DFT results

HSE predicts that β-GaO(OH) (space group Pmn21) has a computed bandgap energy of 5.30 eV. Experimentally, GaO(OH) (Pnma) has a band gap of 4.9 eV (nanostructure, UV-vis absorption).
HSE predicts that SnSiO4 (space group I-4) has a computed bandgap energy of 5.16 eV.